ordered Ba₂Mg₀.₅Zn₁.₅Al (space group Cm, no. 8) by GGA-PBEsol → average volume per atom 29.7 A^3/atom
HfIn₅ (space group Cmmm, no. 65) by GGA-PBEsol → average volume per atom 22.9 A^3/atom
Y₃ScCu₄ (space group P4/mmm, no. 123) by HSE06 → average volume per atom 20.3 A^3/atom
ordered Cd₀.₄Hg₀.₆S (space group R3m, no. 160) by HISS → average volume per atom 25.3 A^3/atom
La2AuNi2 (space group Immm) by HSE06 → average volume per atom 21.2 A^3/atom
MgBi2Te4 (space group R-3m) by rVV10 → average volume per atom 33.6 A^3/atom
In₂SbBi (space group I4̄2d, no. 122) by revPBE0 → average volume per atom 37.2 A^3/atom
In₃TiAl₂Sb₆ (space group Pmm2, no. 25) by GGA-PBEsol → average volume per atom 32.0 A^3/atom
CaCu₂Ag₂ (space group I4/mmm, no. 139) by PET-OMat-S (machine-learned potential) → average volume per atom 19.2 A^3/atom
In₂Ga₄NP₄As (space group P1, no. 1), +1% (100) biaxial strain by r²SCAN → average volume per atom 20.8 A^3/atom
Ti₂NbIr (space group P4₂/mmc, no. 131) by GGA-PBEsol → average volume per atom 15.7 A^3/atom
Y₂NiPtC (space group P4/mmm, no. 123) by r²SCAN → average volume per atom 17.7 A^3/atom
WHfZrO₆ (space group P312, no. 149) by LDA → average volume per atom 11.4 A^3/atom
CaF2-type chromium(IV) oxide by r²SCAN → average volume per atom 8.5 A^3/atom [experiment: CrO2 (P42/mnm): volume 9.50 Å³/atom (diffraction)]
Zr₃ON (space group R3̄, no. 148) by SevenNet-l3i5 (machine-learned potential) → average volume per atom 14.3 A^3/atom
In₅Al₂As₅Sb₂ (space group R3m, no. 160) by GGA-PBEsol → average volume per atom 28.4 A^3/atom